Simulation summary

In the lab, YCu (Pnma) shows a Debye temperature of 260 K (calorimetric, calorimetry 2-80 K). Within r²SCAN, YCu (space group Pm-3m) is found to have a θ$_{D}$^el of 296.8 K.

Within MACE-MPA-0 (machine-learned potential), GeRu$_{2}$Ti (space group P4/mmm, no. 123) is found to have a Hill shear modulus of 108.4 GPa, an aggregate Young's modulus Y (VRH) of 283.9 GPa, a C$_{11}$ of 399.0 GPa, a C$_{12}$ of 173.4 GPa, a C$_{13}$ of 160.0 GPa and a C$_{33}$ of 449.9 GPa.

Experiment gives unstrained LiC (Immm) a volume of 11.99 Å³/atom (diffraction). the lithium carbide LiC (space group Immm, no. 71) (-0.8% (001) biaxial strain) was studied in WC, where its volume equals 11.3 Å³ per atom.

Within LDA, half-Heusler RhSbTi (space group F$\bar{4}$3m, no. 216) (remark: without LO-TO splitting) is found to have a maximum zone-center phonon frequency (no LO-TO splitting) of 239 1/cm.

Measurements on unstrained GaP (zincblende, F-43m) find an electron mass of 0.34 m_e. Within PBE, zinc-blende gallium phosphide (space group F$\bar{4}$3m, no. 216) (under biaxial strain of +1.5% in the (001) plane, other dimensions fixed) (remark: doubtful: the k-points may have missed a band edge, or a crossing of bands) is found to have an electron effective mass of 0.32 m0.

Within PBEsol+D3, cubic cesium strontium chloride is found to have a ΔE$_{f}$ of -2.48 eV atom⁻¹.

Within PET-OMAD-S (machine-learned potential), AlBP$_{2}$ (space group P$\bar{4}$m2, no. 115) is found to have a K$_{0}$ of 111 GPa.

Within PBEsol, the lithium copper oxide LiCuO$_{2}$ (space group C2/m, no. 12) (remark: doubtful) is found to have a calculated direct band gap of 0.806 eV.

the scandium aluminum gallium nitride ScAlGaN$_{3}$ (space group P3m1, no. 156) was studied in PBEsol, where its hole effective mass (harmonic mean over directions) equals 0.692 m0, its Hill shear modulus equals 144.0 GPa, its aggregate Young's modulus Y (VRH) equals 357.9 GPa, its C$_{11}$ equals 471.0 GPa and its C$_{12}$ equals 131.4 GPa.

ε-hafnium dihydride (+0.8% (001) biaxial strain) was studied in PBEsol, where its ab-plane electron-phonon resistivity at 300 K equals 10.93 μΩ cm, its phonon-limited resistivity along the c axis at 300 K equals 10.96 μΩ cm, its λ equals 0.188 and its electron MFP at 300 K equals 18.76 nm.

Within LDA, the hafnium zirconium nitride HfZr$_{3}$N$_{4}$ (space group P$\bar{6}$m2, no. 187) is found to have a ΔE$_{f}$ of -2.15 eV atom⁻¹.

Within PET-OMAD-S (machine-learned potential), Ti2NbRu3 (space group P4/mmm) is found to have a ΔE$_{f}$ of -0.56 eV atom⁻¹.